Pt2Cu3 (R-3m) by DFT (r2SCAN) => shear modulus 79 GPa, Young's modulus E 210 GPa
B2 La1 Ru2(100) (Fddd) by r2SCAN+rVV10 => E_vac − E_F 3.43 eV
zinc-blende SiC by the RPA on formation and cohesion (on r2SCAN's orbitals) => compound formation energy from RPA total energies -0.35 eV/atom, RPA cohesive energy 6.14 eV/atom; vs measured: formation enthalpy = -62.7 kJ/mol (3C, 298 K), cohesive energy = 1185 kJ/mol (zinc blende)
C1 Ti2 (P-3m1) by DFT (r2SCAN) => formation energy per atom -0.70 eV/atom
Ru5 Sc2 Si1 Y1 (R-3m) by DFT (r2SCAN) => crystal density 8.00 g/cc, ΔE vs. competing phases 74 meV per atom, cohesive energy per atom 5.87 eV/atom, electronic DOS g(E_F) 0.69 per eV per atom
As1 B1(10-10) (P63mc) by r2SCAN+rVV10 => γ_surf 1.83 J/m2
Fe1 Tc1 V2 (Fm-3m) by DFT (r2SCAN) => shear modulus 106 GPa, Young's modulus E 264 GPa
Rb2 Se3 V1(111) (Fmmm) by r2SCAN+rVV10 => ionization potential 4.12 eV
Fe1 Sb2 (Pnnm) by DFT (r2SCAN) => V/N 21.1 A^3/atom; vs measured: volume = 20.32 Å³/atom (diffraction)
Ni2ReTe6 (P-31m) by DFT (LDA) => V/N 22.5 A^3/atom
F1 N1 Ti1 (Pmmn) by vdW-DF-cx => computed minimum direct band gap 0.68 eV
AcCuSb2 (I4/mmm), (107) surface by r2SCAN+rVV10 => E_vac − E_F 3.90 eV
O4 Sb1 V1 (C2/c) by hybrid DFT (HSE06) => computed energy gap 3.20 eV
Al1 Cr1 F6 (R-3) by DFT (r2SCAN) => highest magnetic moment on any atom 2.40 μ_B, μ_0M_s 0.39 T, energy of the lowest non-ferromagnetic order relative to the ferromagnetic state 1 meV per magnetic atom
rock-salt NaF (Fm-3m) by DFT (r2SCAN) => area-weighted mean surface energy from the Wulff construction 0.38 J/m2, area fraction of the dominant facet family in the Wulff shape 100 %, flatness of the equilibrium crystal shape 1, elongation of the equilibrium crystal habit 1, degree of sphericity of the equilibrium crystal habit 0.81, E_f of a 5 nm nanoparticle -2.936 eV/atom
Ag1 B3 La2 Na2 O9 (Ima2) by DFT (r2SCAN) => formation energy per atom -2.70 eV/atom